DFT-r2SCAN gives NaMnF₄ (C2/m, #12) an average volume per atom of 12.9 Å^3/atom. Measurements on NaMnF4 (P21/c) find a volume of 12.81 Å³/atom (diffraction).

r2SCAN+rVV10 predicts that Li₅AuI₆ (P3m1, #156) has an average volume per atom of 31.5 Å^3/atom.